First-principles data

C₂H₉N₄O₄As (No. 9) by rVV10 -> mean atomic volume 9.3 Å3/atom
Ni₅Pt₇ (No. 25) by PET-OMat-S (machine-learned potential) -> polycrystalline shear modulus in the Voigt-Reuss-Hill approximation 76.93 GPa, isotropic Young's modulus in the Voigt–Reuss–Hill (VRH) scheme 206.5 GPa, Poisson's ratio from the Hill-averaged bulk and shear moduli 0.342, polycrystalline longitudinal elastic wave velocity vl 4.389 km s⁻¹, polycrystalline shear wave velocity 2.149 km s⁻¹, Debye characteristic temperature from elastic data 299.7 K
Cd₄STe₄Zn (No. 8) by hybrid DFT (HSE06) -> calculated minimum direct band gap 1.494 eV
C₄H₁₂F₄O₂Se₂Sn₂ (No. 2), under 1.5 GPa by r2SCAN+D3(BJ)-ATM -> CBM effective mass 1.33 m_0
NaS (No. 64) by hybrid DFT (HSE06) -> mean atomic volume 23.3 Å3/atom; vs experiment: NaS (R-3m): volume 26.23 Å³/atom (diffraction)
O₄TiV (No. 26), under biaxial strain of +0.75% in the (001) plane by SevenNet-0 (machine-learned potential) -> mean atomic volume 17.0 Å3/atom
MgB2O4 (I4/m) by DFT (r2SCAN) -> polycrystalline shear modulus in the Voigt-Reuss-Hill approximation 64.43 GPa, isotropic Young's modulus in the Voigt–Reuss–Hill (VRH) scheme 146.3 GPa, elastic tensor component C11 153.2 GPa, elastic tensor component C12 -41.31 GPa, elastic tensor component C13 11.72 GPa
Al₄Li₃Mg (No. 115) by PET-OMAD-S (machine-learned potential) -> compression modulus 46 GPa
Sb₂Te₃ (No. 166), lattice fixed to that of Pt₂Te₃ by HSE06+D3(BJ) -> calculated bandgap 0.00 eV; vs experiment: unstrained Sb2Te3 (phase not stated): band gap 0.3 eV (thermal gap, slowly crystallized samples; zero gap also reported)
AgAuIn₄Ni₂ (No. 10) by DFT (PBEsol) -> electronic density of states near the Fermi level (within about 0.2 eV) 0.417 states/eV per atom, polycrystalline shear modulus in the Voigt-Reuss-Hill approximation 24.53 GPa, isotropic Young's modulus in the Voigt–Reuss–Hill (VRH) scheme 67.71 GPa, Poisson's ratio from the Hill-averaged bulk and shear moduli 0.380, polycrystalline longitudinal elastic wave velocity vl 3.664 km s⁻¹, polycrystalline shear wave velocity 1.612 km s⁻¹
CoGeNi₃Pt (No. 156) by MACE-MPA-0 (machine-learned potential) -> compression modulus 198 GPa
Ge₃S₄Sn (No. 47) by MS2 -> calculated bandgap 0.00 eV; vs experiment: Ge0.75Sn0.25S (Pnma): band gap 1.4 eV (nanostructure, diffuse reflectance)
AuGa2PSe2 (I-4m2) by HSEsol -> strong optical absorption onset E_onset at 10 μm⁻¹ 1.766 eV, reflectance at 589 nm 28.60 %, index of refraction at 589 nm 3.147, optical extinction coefficient at a wavelength of 589 nm 0.657, index of refraction at 193 nm 2.358, optical extinction coefficient at a wavelength of 193 nm 1.989
Hf2Pd3Si4 (P-3m1) by N12 -> mean atomic volume 17.3 Å3/atom
Zn5Ir6Al (Immm) by N12 -> calculated bandgap 0.00 eV
AlAu₇ (No. 2) by PET-MAD-S 1.6 (machine-learned potential) (remark: doubtful) -> mean atomic volume 17.5 Å3/atom
cinnabar-type HgTe, under uniaxial strain of -2.4% in the [0001] direction by hybrid DFT (HSE06) -> lattice parameter a 4.764 Å, lattice constant c 10.09 Å, calculated density 8.239 g/cm^3, average nearest-neighbor distance 2.698 Å, minimum first-shell coordination distance d_min of Hg 2.698 Å, maximum first-shell bond length around mercury 2.698 Å; vs experiment: unstrained HgTe (F-43m): density 8.17 g/cm³
O₈PbZn₇ (No. 156), under biaxial strain of +4.5% in the (0001) plane by hybrid DFT (HSE06) -> calculated bandgap 1.89 eV
CO₂ (No. 136), P41212 before optimization by MVS -> calculated bandgap 7.85 eV
Pd₅Ti₃ (No. 123), under uniaxial strain of +1.2% in the [100] direction by HSE03 -> calculated bandgap 0.00 eV
GeS (No. 129) by TASK -> calculated bandgap 1.27 eV; vs experiment: GeS (Pnma): band gap 1.7 eV (approximate value)
SrCaSn2O6 (P4/mmm) by evGW0@r2SCAN -> calculated minimum direct band gap 4.057 eV
Nb2Mo3N5 (P-6m2) by DFT (LDA) -> calculated bandgap 0.00 eV
AgScSe₂ (No. 156) by hybrid DFT (HSE06) -> mean atomic volume 24.0 Å3/atom